TaN (tantalum nitride) in I41md, tetragonal, +2% biaxial strain in the (001) plane; PBE0@PBE; theoretical band gap 1.7 eV; vs measured: unstrained TaN (ε, hexagonal, P-62m): band gap = 0 eV (a metal, no gap)
NbTaP2 (niobium tantalum phosphide) in P-6m2, hexagonal; LDA (remark: doubtful); density of states within about 0.2 eV of the Fermi level 0.190 states/eV per atom
GaBP2 in P-4m2, tetragonal; GW (G0W0 from PBEsol); theoretical band gap 1.1 eV
SrGa2 intermetallic in P6/mmm, hexagonal; PBEsol (remark: without LO-TO splitting); highest zone-center phonon frequency 226 cm-1
CsP4F13 in I-4; r2SCAN; formation energy -2.6 eV/atom
WTa2N3 (tungsten tantalum nitride) in P-6m2, hexagonal; PET-OMat-S (machine-learned potential); bulk modulus 344 GPa
Au2Sb in P4/nmm, on the lattice of Cu2Sb; vdW-DF2; theoretical band gap 0.0 eV
Gd2Au2GaP in P-6m2; PBEsol (remark: doubtful); spin polarisation near the Fermi level 29.52 %
HfVS4 (hafnium vanadium sulfide) in P-6m2, hexagonal, spins alternating (0001) planes; PBE+D3(BJ); density of states within about 0.4 eV of the Fermi level 0.340 states/eV per atom; largest spin moment on one atom 0.822 μB; energy relative to the ferromagnetic start 2.60 meV per V atom
YMn7O12 (yttrium manganese oxide) in Im-3, cubic; PBE+U; lattice constant a 7.532 Å
rock-salt MgSe in Fm-3m, cubic, -0.75% uniaxial strain along [110]; PET-OMat-S+D3(BJ) (machine-learned potential); volume 20 Å³/atom
Ge-III, -1.2% uniaxial strain along [110]; Tersoff (force field); lowest optical phonon at the zone centre (negative if imaginary) 52.46 cm⁻¹
WMoS4, sheet, -2% biaxial strain in its plane; GFN1-xTB (tight binding) (remark: without LO-TO splitting); highest zone-center phonon frequency 445 cm-1
Ni3Al intermetallic in Fm-3m, cubic, at 6 GPa; EAM (force field) (remark: without LO-TO splitting); highest zone-center phonon frequency 369 cm-1
Zn5S3Se2 in R3m, rhombohedral, +1.5% shear strain between [0001] and [1-100]; PBEsol; mean distance to the nearest neighbour 2.343 Å; shortest distance from Se to its first shell of neighbours 2.402 Å; longest distance from Se to its first shell of neighbours 2.441 Å
GeS in R3m; PBE; bulk modulus 39 GPa; vs measured: GeS (alpha-SnS type, Pnma): bulk modulus = 40.7 GPa
Co3Te4 (cobalt telluride) in Fd-3m, cubic, +1% biaxial strain in the (001) plane; PBE; volume 21 Å³/atom
Cd5ZnSSe5 in Pm, +3.6% uniaxial strain along [010], other dimensions held; SevenNet-l3i5 (machine-learned potential); energy relative to the unstrained cell 7.672 meV/atom; uniaxial stress, positive in tension 2.364 GPa
InGaPAs in R3m, rhombohedral; MACE-MPA-0 (machine-learned potential); volume 25 Å³/atom
RbZnCO3F in P-6m2, hexagonal; LDA; volume 13 Å³/atom
La3Ni4Si4 (lanthanum nickel silicide) in Immm, orthorhombic, -0.5% biaxial strain in the (001) plane; PBEsol; longest distance from Ni to its first shell of neighbours 2.370 Å; strain normal to the (001) plane 0.505 %
TiNb2MoCo8 intermetallic in P-4m2, tetragonal; PBE; formation energy -0.1 eV/atom
VN in P63/mmc, -0.5% biaxial strain in the (0001) plane; PET-OMat-S (machine-learned potential) (remark: without LO-TO splitting); highest zone-center phonon frequency 676 cm-1
MgGeSi2N4 in I-4, tetragonal; PBEsol; lattice constant a 4.828 Å; lattice constant c 7.810 Å; density 3.815 g/cm³; mean distance to the nearest neighbour 1.869 Å; shortest distance from Mg to its first shell of neighbours 2.177 Å; longest distance from Mg to its first shell of neighbours 2.177 Å
MoFePtNi in P4mm; PET-OMat-S (machine-learned potential); volume 14 Å³/atom
Sr2TiMoO6 (strontium titanium molybdenum oxide) in I4/m, tetragonal, -1% biaxial strain in the (110) plane; PBEsol; theoretical band gap 0.0 eV
GeSi2 in Imm2, +0.8% biaxial strain in the (001) plane; LDA; energy relative to the unstrained cell 1.344 meV/atom; mean in-plane stress, positive in tension 1.315 GPa
MgSiO3 in Cm, at 5 GPa; r2SCAN; volume 9 Å³/atom; vs measured: MgSiO3 (Pbca) at ambient pressure: volume = 10.41 Å³/atom (diffraction)
Cu2InGaO4 (copper indium gallium oxide) in P-3m1, trigonal, +1.2% biaxial strain in the (0001) plane; MACE-MPA-0+D3(BJ) (machine-learned potential) (remark: without LO-TO splitting); highest zone-center phonon frequency 676 cm-1
Al2PAs in R3m, rhombohedral; r2SCAN; mean electron effective mass 0.33 m_e
LaAuIn intermetallic in P-62m, hexagonal; PBE; density of states within about 0.2 eV of the Fermi level 0.503 states/eV per atom
W2SSe3 in P3m1; PET-OMat-S+D3(BJ) (machine-learned potential); volume 19 Å³/atom